First-principles data

CdInS$_{4}$Sb (space group I$\bar{4}$) | PBEsol | volume: 26.3 Å³/atom
chalcopyrite CuSe$_{2}$Tl | PET-MAD-S 1.6+D3(BJ) (machine-learned potential) | volume: 25.2 Å³/atom [experimental value: volume 24.81 Å³/atom (diffraction)]
rocksalt lithium chloride | r²SCAN+rVV10 | volume: 16.3 Å³/atom [experimental value: volume 17.00 Å³/atom (diffraction)]
Pb4SSe3 (space group R-3m), -1% uniaxial strain along [11-20] | GFN1-xTB (tight binding) | volume: 25.2 Å³/atom
Al$_{2}$Ba$_{3}$O$_{8}$Ti (space group Cm) | MACE-MPA-0 (machine-learned potential) | volume: 15.6 Å³/atom
TiTaTe4 (space group P-3m1), -4.5% uniaxial strain along [11-20] | rev-vdW-DF2 | volume: 26.1 Å³/atom
hafnium germanate (space group Cmmm) | PBE | volume: 11.3 Å³/atom [experimental value: HfGeO4 (I41/a): volume 10.34 Å³/atom (diffraction)]
BaIrMgO$_{4}$ (space group I4mm) | MACE-MPA-0 (machine-learned potential) | volume: 13.9 Å³/atom
NiPtSi$_{2}$ (space group Pmc2$_{1}$), biaxially strained by -1.5% in the (001) plane | PBE | volume: 13.5 Å³/atom
Al$_{2}$C$_{3}$Zr$_{5}$ (space group R$\bar{3}$m), biaxially strained by +1.6% in the (11$\bar{2}$0) plane | PBEsol | volume: 16.6 Å³/atom
Li6NBr3 (space group Fm-3m), at 4 GPa | PBEsol | volume: 15.7 Å³/atom [experimental value: Li6NBr3 (Fm-3m) at ambient pressure: volume 17.59 Å³/atom (diffraction)]
Al$_{6}$Se$_{7}$ (space group P2$_{1}$/m), biaxially strained by +2% in the (100) plane | PBE | volume: 22.3 Å³/atom